Calculated properties

optPBE-vdW gives tetragonal Au2ZnSiTe4 (space group I-4, no. 82) a volume of 30.6 Å³/atom.
PBEsol gives rhombohedral HgGa4As4S (space group R3m, no. 160) a volume of 23.1 Å³/atom.
PBEsol gives orthorhombic ordered Sn0.25Si0.75 (space group Pmn21, no. 31) a volume of 23.2 Å³/atom.
r²SCAN predicts that orthorhombic Pb3CdSeTe3 (space group Amm2, no. 38) has a volume of 33.5 Å³/atom.
PBEsol predicts that rhombohedral RbAu3Ge (space group R3m, no. 160) has a volume of 23.9 Å³/atom.
r2SCAN+D3(BJ) gives Al2HfN2 (space group C2/m) a volume of 11.2 Å³/atom.
PBEsol+D3(BJ) gives Ba3Cd3SbAs2H3 (space group R3) a volume of 21.9 Å³/atom.
r²SCAN predicts that AgMnO2 (space group C2/m) (-1% biaxial strain in the (100) plane) (remark: not the ground state) has a volume of 12.4 Å³/atom.
PET-OMat-S (machine-learned potential) gives orthorhombic TaTiSi (space group Fmmm, no. 69) a volume of 15.9 Å³/atom.
PBEsol predicts that Ge3Si5 (space group P-4m2) (+1.2% biaxial strain in the (110) plane) has a volume of 21.2 Å³/atom.
r²SCAN predicts that monoclinic MgPbHg2S4 (space group Cm, no. 8) has a volume of 26.9 Å³/atom.
r²SCAN gives Ra3SrS4 (space group Cmmm) a volume of 34.1 Å³/atom.
HSE06 gives tetragonal AgMg2AlS4 (space group I-42m, no. 121) a volume of 22.0 Å³/atom.
r2SCAN+D3(BJ) predicts that IrSF (space group P3m1) (at 2 GPa) has a volume of 14.7 Å³/atom.
SevenNet-0 (machine-learned potential) predicts that rhombohedral potassium hexafluorophosphate (KPF6) (space group R-3, no. 148) has a volume of 14.2 Å³/atom. Experiment gives KPF6 (Pa-3) a volume of 14.32 Å³/atom (diffraction).
PBEsol predicts that rhombohedral HInS2 (space group R3m, no. 160) has a volume of 20.2 Å³/atom.